First-principles data

ScAsTe (Pnma) by r2SCAN+rVV10 → cell volume per atom 22.2 A^3/atom
VNb3La4O16 (P-4) by r2SCAN+rVV10 → cell volume per atom 13.9 A^3/atom
FeMnAs (P-62m) by r²SCAN → cell volume per atom 14.2 A^3/atom; vs lab value: volume = 13.38 Å³/atom (diffraction)
scheelite-type yttrium orthoarsenate by r²SCAN → cell volume per atom 11.7 A^3/atom; vs lab value: YAsO4 (I41/amd): volume = 12.40 Å³/atom (diffraction)
AgAlO2 (P63/mmc) by r²SCAN → cell volume per atom 11.0 A^3/atom; vs lab value: volume = 11.09 Å³/atom (diffraction)
V3Co20B6 (Fm-3m) by r²SCAN → cell volume per atom 9.6 A^3/atom
Mo3Os2C (P4132) by r²SCAN → cell volume per atom 13.4 A^3/atom
ZnCaSr (Pnma) by r²SCAN → cell volume per atom 36.7 A^3/atom
Ga3Nb2Hf3 (P63/mcm) by r²SCAN → cell volume per atom 18.3 A^3/atom; vs lab value: volume = 18.30 Å³/atom (diffraction)
Al4Mo2Y (I4/mmm) by r²SCAN → cell volume per atom 17.2 A^3/atom
SrLa3MgAlO8 (Amm2) by HSE06 → cell volume per atom 13.1 A^3/atom
Ga7Cu2Y3 (Cmmm) by r²SCAN → cell volume per atom 18.6 A^3/atom
K2Mg2Si2O7 (P-31m) by r²SCAN → cell volume per atom 11.3 A^3/atom
NbTi2O6 (P42/mnm) by r²SCAN → cell volume per atom 10.9 A^3/atom
bytízite (Cu3SbSe3) by HSE06+D3 → cell volume per atom 19.6 A^3/atom; vs lab value: volume = 20.70 Å³/atom (diffraction)
Au3Sr2As (Fmmm) by r2SCAN+rVV10 → cell volume per atom 24.6 A^3/atom
Zr3YN4 (Cmmm) by r²SCAN → cell volume per atom 12.6 A^3/atom
MgLi2H4 (Pbam) by r2SCAN+rVV10 → cell volume per atom 9.3 A^3/atom
AlB2-type zirconium boride by r²SCAN → cell volume per atom 10.3 A^3/atom; vs lab value: volume = 10.18 Å³/atom (diffraction)
NiMgSi2 (Cmcm) by r²SCAN → cell volume per atom 14.8 A^3/atom
BaW2O12As2 (P21/c) by r²SCAN → cell volume per atom 14.6 A^3/atom
In5Ni2Sc4 (P2/m) by r²SCAN → cell volume per atom 20.3 A^3/atom
Mg3Se2S (Cc) by r²SCAN → cell volume per atom 25.0 A^3/atom
TiAsTe (Immm) by r2SCAN+rVV10 → cell volume per atom 20.0 A^3/atom; vs lab value: volume = 20.00 Å³/atom (153 K, diffraction)
HfBa2O4 (I4/mmm) by r2SCAN0 → cell volume per atom 16.5 A^3/atom
PtSr2N2 (I4/mmm) by r²SCAN → cell volume per atom 19.1 A^3/atom
Ti4ScN6 (C2/m) by r²SCAN → cell volume per atom 10.4 A^3/atom
RhCa3N3 (P63/m) by r²SCAN → cell volume per atom 16.2 A^3/atom
CuNa3O2 (P42/mnm) by r²SCAN → cell volume per atom 16.6 A^3/atom
ordered Mg0.5Cd0.5GeP2 (I-4) by HSEsol → cell volume per atom 21.7 A^3/atom
PtNi8Ca3 (R-3m) by r²SCAN → cell volume per atom 14.6 A^3/atom
CuZn2GaTe4 (I-42m) by r2SCAN+rVV10 → cell volume per atom 27.5 A^3/atom